Simulation summary

* MoRu3Cu2 (space group P4/mmm, tetragonal): PBEsol cell volume per atom 13 A^3/atom
* RbLiMg3O4 (space group Cm, monoclinic): HISS cell volume per atom 13 A^3/atom
* TaAl2 (space group P6/mmm, hexagonal): SevenNet-l3i5 (machine-learned potential) cell volume per atom 16 A^3/atom
* 2H-GaP, uniaxial strain ∥ [11-20]: +1.6%: MS1 cell volume per atom 21 A^3/atom; vs measured: unstrained GaP (F-43m): volume 20.24 Å³/atom (diffraction)
* Sc3S2 (space group R-3m, rhombohedral): SevenNet-l3i5 (machine-learned potential) cell volume per atom 19 A^3/atom
* VCr3 (space group Fm-3m, cubic): vdW-DF2 cell volume per atom 12 A^3/atom
* MgLaCu2 (space group R-3m, rhombohedral): PBEsol cell volume per atom 20 A^3/atom
* CoSiN2 (space group P63/mmc): PBEsol cell volume per atom 9 A^3/atom
* Fe4Ni5 (space group I4/mmm, tetragonal): r²SCAN+rVV10 cell volume per atom 11 A^3/atom
* Zr2TiAg (space group P4/mmm, tetragonal): PET-MAD-S 1.6 (machine-learned potential) (remark: doubtful: it relaxed to a cell whose proportions differ from the given one's by over 8%) cell volume per atom 20 A^3/atom
* KYS2 (space group R-3m, rhombohedral), +1% (11-20) biaxial strain: PET-OMAD-S (machine-learned potential) cell volume per atom 25 A^3/atom; vs measured: unstrained KYS2 (R-3m): volume 25.54 Å³/atom (293 K, diffraction)
* MgCoGe (space group P4/nmm, tetragonal): optPBE-vdW cell volume per atom 16 A^3/atom
* BaS3 (space group Aea2, orthorhombic): WC cell volume per atom 27 A^3/atom; vs measured: BaS3 (P21212): volume 24.16 Å³/atom (diffraction)
* ZnZr3O (space group Pm-3m, cubic): MACE-MPA-0 (machine-learned potential) cell volume per atom 17 A^3/atom
* B20 CoSi (space group P213), +2.4% uniaxial strain along [110]: SG4 cell volume per atom 11 A^3/atom
* NiAs-type MgSe: PET-MAD-S 1.6 (machine-learned potential) cell volume per atom 21 A^3/atom
* B3As2Sb (space group P-4m2, tetragonal): PBEsol cell volume per atom 15 A^3/atom
* Sc2ZnC (space group P6_3/mmc, hexagonal): r2SCAN cell volume per atom 17 A^3/atom
* YRhC2 (space group Amm2, orthorhombic): r2SCAN cell volume per atom 13 A^3/atom
* CoPdO2 delafossite: AM05 cell volume per atom 10 A^3/atom
* Sc3Ti2GaCo6 (space group Immm): r2SCAN (remark: doubtful) cell volume per atom 14 A^3/atom
* Li3MoO3F3 (space group R3, rhombohedral), external pressure of 1.5 GPa: PBEsol cell volume per atom 10 A^3/atom
* pirquitasite (Ag2ZnSnS4) (space group I-4, tetragonal), external pressure of 8 GPa: PET-OMAD-S (machine-learned potential) cell volume per atom 20 A^3/atom
* YRuAl2 (space group Cmcm, orthorhombic): HSE12s cell volume per atom 19 A^3/atom
* AlGaP2O8 (space group Cm): r2SCAN (remark: doubtful: two programs disagree under PBEsol) cell volume per atom 11 A^3/atom
* Ag5Cu3 (space group P4/mmm): EAM (force field) cell volume per atom 15 A^3/atom
* Na2Sc2SeTe3 (space group C2): LDA cell volume per atom 31 A^3/atom
* Nb5Mo3 (space group P4/mmm, tetragonal), -1% (100) biaxial strain: HISS cell volume per atom 17 A^3/atom
* MgGa2SiP4 (space group I-42m, tetragonal): r2SCAN cell volume per atom 21 A^3/atom
* Mg6Pd2Al (space group P-3m1, trigonal): PET-MAD-S 1.6 (machine-learned potential) cell volume per atom 18 A^3/atom
* La3CuSnSe7 (space group P6_3, hexagonal): r2SCAN cell volume per atom 27 A^3/atom
* Al3BP3As (space group Pmm2, orthorhombic): r²SCAN+D3(BJ) cell volume per atom 19 A^3/atom